DFT results

Q: What does PW91 give for Mg2Ni3P (space group R-3m)?
A: The density of states within about 0.2 eV of the Fermi energy is 0.522 states/eV per atom.

Task: estimate the PBE+D3(BJ) result for HfSSe (space group Pm) (-1.5% biaxial strain in the (001) plane).
Answer: cell length a 6.230 Å, b 3.604 Å, c-axis length 11.95 Å, crystal density 7.167 g/cm^3, average nearest-neighbor distance 2.565 Å and shortest Se–neighbor distance in the first coordination shell 2.637 Å

Task: estimate the DFT (PBE) result for trigonal Mg₃SSeTe (space group P3m1).
Answer: formation energy from the elements -1.16 eV atom⁻¹

Q: What does MACE-MPA-0 (machine-learned potential) give for HfZr2O6 (space group Immm)?
A: The cell volume per atom is 11.3 Å³/atom.

Task: estimate the DFT (PBE) result for trigonal MgSnN₂ (space group P3m1) (-3% biaxial strain in the (0001) plane, other dimensions held).
Answer: E(ε) − E(0) 25.88 meV atom⁻¹ and half-trace of the in-plane stress tensor (compression negative) -10.04 GPa

Q: What does r2SCAN meta-GGA give for Nb3WC2 (space group Cm) (+1% uniaxial strain along [001])?
A: The cell volume per atom is 13.7 Å³/atom.

In experiments on H2CuSiO4 (R-3), the volume is 9.92 Å³/atom (diffraction).
Q: What does MACE-MPA-0 (machine-learned potential) give for H2CuSiO4 (space group Pm)?
A: The cell volume per atom is 8.0 Å³/atom.

Task: estimate the PET-MAD-S 1.6 (machine-learned potential) result for monoclinic In₂GaN₃ (space group Cm) (-1.5% biaxial strain in the (010) plane, other dimensions held).
Answer: E(ε) − E(0) 7.147 meV atom⁻¹ and half-trace of the in-plane stress tensor (compression negative) -5.651 GPa

Q: What does PBE+D3(BJ) give for trigonal AlBN₂ (space group P3̄m1)?
A: The effective mass of electrons is 0.86 m_e.

Q: What does r2SCAN meta-GGA give for monoclinic InAlPAs (space group Pm) (+1.5% uniaxial strain along [010])?
A: The cell volume per atom is 24.3 Å³/atom.

Task: estimate the DFT-LDA result for HfSnS4 (space group Cmmm) (-2% biaxial strain in the (001) plane) (remark: doubtful).
Answer: density of states within about 0.2 eV of the Fermi energy 0.143 states/eV per atom

Q: What does r2SCAN meta-GGA give for Al2ZrO5 (space group Cmcm) (+1.12% shear strain between [100] and [001])?
A: The effective mass of electrons is 1.50 m_e.

Task: estimate the DFT (PBE) result for Nd3MnPt5 (space group R-3).
Answer: cell length a 8.483 Å and c-axis length 18.25 Å

Q: What does r2SCAN+D3(BJ) give for a nanosheet of LaBr₂ (+2% biaxial strain in its plane)?
A: The work function φ is 3.96 eV.

Q: What does r2SCAN+rVV10 give for trigonal WReSSe₃ (space group P3m1) (at 1 GPa)?
A: The magnetic moment per atom is 0.15 μB per atom.

Task: estimate the GLLB-SC result for orthorhombic W₃MoTe₈ (space group Pmm2).
Answer: direction-averaged hole mass mh (harmonic mean) 0.498 m_e

Experiment gives unstrained TlSe (tetragonal, I4/mcm) a density of 8.2 g/cm³.
Task: estimate the r2SCAN meta-GGA result for hexagonal TlSe (space group P6₃/mmc) (+1% biaxial strain in the (0001) plane).
Answer: cell length a 5.177 Å, c-axis length 5.796 Å, crystal density 6.995 g/cm^3, average nearest-neighbor distance 2.898 Å, shortest Se–neighbor distance in the first coordination shell 2.898 Å and longest Se bond length in the first coordination shell 2.989 Å

Q: What does PET-OMat-S (machine-learned potential) give for NiCoRuAl3 (space group P4mm)?
A: The stiffness matrix element C44 is 114.2 GPa.

Q: What does EAM (force field) give for trigonal CoNiCu₂ (space group P3m1) (-3% biaxial strain in the (0001) plane, other dimensions held)?
A: The E(ε) − E(0) is 26.28 meV atom⁻¹ and the half-trace of the in-plane stress tensor (compression negative) is -13.39 GPa.

Task: estimate the r2SCAN meta-GGA result for MnSnN2 (space group C2/m) (+2.4% biaxial strain in the (010) plane).
Answer: highest spin moment of any atom 4.450 Bohr magnetons

Q: What does DFT (PBEsol) give for orthorhombic InGaAl₃P₅ (space group Imm2) (+2.4% biaxial strain in the (010) plane)?
A: The direction-averaged hole mass mh (harmonic mean) is 0.297 m_e, the E(ε) − E(0) is 12.27 meV atom⁻¹ and the half-trace of the in-plane stress tensor (compression negative) is 3.810 GPa.

Q: What does DFT (PBEsol) give for Y2Ti2O3S3 (space group P-4m2)?
A: The formation energy from the elements is -2.27 eV atom⁻¹.

Q: What does SevenNet-0 (machine-learned potential) give for hexagonal Zr₄ZnGeC₂ (space group P6̄m2) (+2.4% uniaxial strain along [11-20])?
A: The cell volume per atom is 17.2 Å³/atom.

Task: estimate the DFT (PBEsol) result for rhombohedral ZnMnSeTe (space group R3̄m) (no spin).
Answer: density of states within about 0.4 eV of the Fermi energy 1.320 states/eV per atom and E − EFM (FM-initialized reference) 1271 meV per Mn atom